Computed values

Calculations on orthorhombic Zn₃Pd₈P₂ (Cmmm) with DFT (r2SCAN) yield a mean atomic volume of 15 Å³ per atom.

Calculations on triclinic C₃₈H₃₂Cl₄Si₂ (P-1) with r²SCAN+rVV10 yield a mean atomic volume of 11 Å³ per atom.

Calculations on tetragonal Bi₄Zr (I-42m) with r²SCAN+rVV10 yield a mean atomic volume of 30 Å³ per atom.

With DFT (r2SCAN), we obtain for hexagonal PbYH (P-6m2) a mean atomic volume of 20 Å³ per atom.

Calculations on RbLaSnS4 (P21/m) with r²SCAN+rVV10 yield a mean atomic volume of 29 Å³ per atom.

With DFT (r2SCAN), we obtain for monoclinic Ti₆MgS₁₂ (C2/m) a mean atomic volume of 20 Å³ per atom.

With r²SCAN+rVV10, we obtain for tetragonal URb₂S₂Br₂ (I4/mmm) a mean atomic volume of 34 Å³ per atom.

With r²SCAN+rVV10, we obtain for monoclinic BiBa₃As (P2₁/c) a mean atomic volume of 42 Å³ per atom.

With DFT (r2SCAN), we obtain for Sc2Co3Rh (P63/mmc) a mean atomic volume of 14 Å³ per atom.

With DFT (r2SCAN), we obtain for tetragonal IrRh₉Co₂ (P4/mmm) a mean atomic volume of 13 Å³ per atom.

Calculations on monoclinic C₂H₅ClN₄ (P2₁/c) with r²SCAN+rVV10 yield a mean atomic volume of 11 Å³ per atom. In experiments on C2H5ClN4 (P21/c), the volume is 11.48 Å³/atom (293 K, diffraction).

Calculations on Sc(O2)(PO4) (P21/c) with DFT (r2SCAN) yield a mean atomic volume of 17 Å³ per atom.

Calculations on LaBeGe2 (Cmcm) with DFT (r2SCAN) yield a mean atomic volume of 19 Å³ per atom.

With DFT (r2SCAN), we obtain for monoclinic OsCd₂MgO₆ (P2₁/c) a mean atomic volume of 11 Å³ per atom.

With r²SCAN+rVV10, we obtain for rhombohedral ordered InSe₀.₅S₀.₅ (R3m) a mean atomic volume of 25 Å³ per atom.

With DFT (r2SCAN), we obtain for Mg2HfAu3 (P4/mmm) a mean atomic volume of 18 Å³ per atom.